Simulation summary

formula  space group  method  modulus of rigidity [GPa]  Young's modulus (Y) [GPa]  experiment
Zn2BeTe3  Cmc21  r2SCAN+rVV10  30  75  -
tetragonal sodium strontium niobium oxide (Na₃SrNb₄O₁₂)  P4₂mc  r2SCAN meta-GGA  95  232  -
trigonal RbPtCu₅AlAs₂  P3m1  r2SCAN meta-GGA  21  58  -
hexagonal intermetallic CrIr₃  P6₃/mmc  r2SCAN meta-GGA  200  496  -
ScGaTe2Se  Pnma  r2SCAN meta-GGA  18  46  -
KNa3Li2Sb2  R-3m  r2SCAN+rVV10  16  40  -
cubic nickel tin oxide (NiSn₆O₈)  Fm3̄m  r2SCAN meta-GGA  58  140  -
orthorhombic Hf₄Ti₂Ta₆Re₃Au₄  Cmmm  GGA-PBEsol  80  211  -
orthorhombic Sc₂TeSe₂  Immm  r2SCAN+rVV10  32  79  -
rhombohedral mercury zinc oxide (HgZn₆O₇)  R3  r2SCAN+rVV10  32  89  -
monoclinic Sb₂Te₃  C2/m  r2SCAN+D4  17  40  Sb2Te3 (R-3m): shear modulus 18 GPa (polycrystal, 300 K, resonant ultrasound), Young's modulus 45 GPa (polycrystal, 300 K, resonant ultrasound)
tetragonal intermetallic Sc₈Ag₄Ga₃Sn  P4/mmm  r2SCAN meta-GGA  36  95  -
rhombohedral intermetallic YOsIr  R3̄m  r2SCAN meta-GGA  74  200  -
monoclinic Cd₂CoTeO₆  P2₁/c  r2SCAN+U  59  158  -
monoclinic strontium magnesium vanadium oxide (Sr₈MgV₃O₁₆)  C2/m  r2SCAN+U  76  189  -
monoclinic yttrium ruthenium silicide (Y₃RuSi₃)  C2/m  r2SCAN meta-GGA  69  170  -